Simulation summary

| Crystal | Space group | Case | Method | Remark | Result | experiment |
|---|---|---|---|---|---|---|
| cubic Mg2Si | - | - | BEEF-vdW | - | transverse optical phonon frequency at the Γ point 275 cm⁻¹ | zone-centre TO phonon = 278 cm⁻¹ (infrared absorption maximum) |
| LiBaB9O15 | R-3c | structure from r2SCAN relaxation | LC-ωPBE | - | calculated direct band gap 13.05 eV | - |
| Re2C | P63/mmc | - | r²SCAN0 | - | elastic stiffness c33 1104 GPa; elastic stiffness c44 302 GPa; elastic stiffness c66 291 GPa | - |
| Rb2Zn3(SeO3)4 | P21/c | - | RPBE | - | calculated bandgap 4.12 eV | - |
| half-Heusler TiNiSn | - | - | revPBE | - | elastic stiffness c33 210 GPa; elastic stiffness c44 63.6 GPa; elastic stiffness c66 63.6 GPa | - |
| KCu3S2 | C2/m | - | rVV10 | - | lattice constant a 14.707 angstrom; cell parameter along the b axis 3.928 angstrom; cell length c 8.296 angstrom; lattice angle β 113.73 deg | a = 14.773, b = 3.946, c = 8.182 Å (single crystal, X-ray diffraction, on the paper's own axes) |
| ilmenite CoTiO3 | - | - | PBE0 | the highest polar mode's | transverse optical phonon frequency at the Γ point 701 cm⁻¹ | - |
| CeRhIn5 | P4/mmm | - | LAK | - | K0 61 GPa | bulk modulus = 78.4 GPa (tetragonal HoCoGa5 type, powder, 295 K, high-pressure x-ray diffraction) |